Simulation summary

tetragonal Sn$_2$PbSi$_5$ [P$\bar{4}$2m, No. 111] / DFT (LDA) / V/N 25.4 A^3/atom
orthorhombic TiTaWMo [Cmm2, No. 35] / DFT-r2SCAN / V/N 16.3 A^3/atom
rhombohedral BaGa [R$\bar{3}$m, No. 166] / DFT-r2SCAN / V/N 39.4 A^3/atom
hexagonal Ru$_5$Ni [P$\bar{6}$m2, No. 187] / DFT-PBEsol / V/N 12.9 A^3/atom
rhombohedral Ga$_3$AlN$_4$ [R$\bar{3}$m, No. 166] / PET-MAD-S 1.6 (machine-learned potential) / V/N 9.1 A^3/atom
hexagonal LaSi$_2$ [P6/mmm, No. 191] / r²SCAN+SOC / V/N 21.7 A^3/atom
tetragonal AgBGeO$_4$ [I$\bar{4}$, No. 82] / DFT-r2SCAN / V/N 12.0 A^3/atom
orthorhombic Li$_3$CoO$_4$ [Cmmm, No. 65] / DFT-HSE06 (remark: not the ground state) / V/N 8.0 A^3/atom
orthorhombic Cs$_2$TiSe$_3$ [Cmcm, No. 63], biaxial ε$_∥$ = +2%, (010) plane / DFT-HSE06 / V/N 36.5 A^3/atom
cubic Cd$_2$Si [Fm$\bar{3}$m, No. 225] / vdW-DF2 / V/N 26.0 A^3/atom
orthorhombic LaReSi$_2$ [Cmcm, No. 63] / DFT-HSE06 / V/N 19.3 A^3/atom
Ca2Al2S5 [Ima2] / DFT-r2SCAN / V/N 21.1 A^3/atom
alpha-KrF2 [I4/mmm], at 2 GPa / rVV10 / V/N 16.6 A^3/atom
hexagonal SnFe$_3$Ge$_2$ [P6/mmm, No. 191] / DFT-PBEsol / V/N 14.6 A^3/atom
tetragonal NaGaSe$_2$ [I$\bar{4}$2d, No. 122] / DFT-r2SCAN / V/N 26.4 A^3/atom
Na2CdTe2 [P3m1] / MS2 / V/N 30.3 A^3/atom
trigonal PbSn$_2$SSe$_2$ [P$\bar{3}$m1, No. 164] / DFT-PBEsol / V/N 26.1 A^3/atom
wurtzite ZnO [P63mc] / DFT-r2SCAN / V/N 11.9 A^3/atom; vs experiment: volume = 11.90 Å³/atom (298 K, diffraction)
rhombohedral ZnZrF$_6$ [R$\bar{3}$, No. 148] / DFT-r2SCAN / V/N 14.8 A^3/atom
VPt [P4/nmm] / PET-OMAD-S (machine-learned potential) / V/N 14.1 A^3/atom; vs experiment: VPt (P4/mmm): volume = 14.08 Å³/atom (diffraction)
hexagonal TaS [P6$_3$/mmc, No. 194] / DFT (LDA) / V/N 14.8 A^3/atom
VGaF6 [R-3], +1.5% biaxial strain in the (0001) plane / TM / V/N 11.8 A^3/atom
orthorhombic CdZn$_3$Se$_4$ [Amm2, No. 38] / PET-OMat-S+D3(BJ) (machine-learned potential) / V/N 25.4 A^3/atom
cubic Ba$_2$RuAlO$_6$ [Fm$\bar{3}$m, No. 225] / r²SCAN+D3(BJ)-ATM (remark: not the ground state) / V/N 12.2 A^3/atom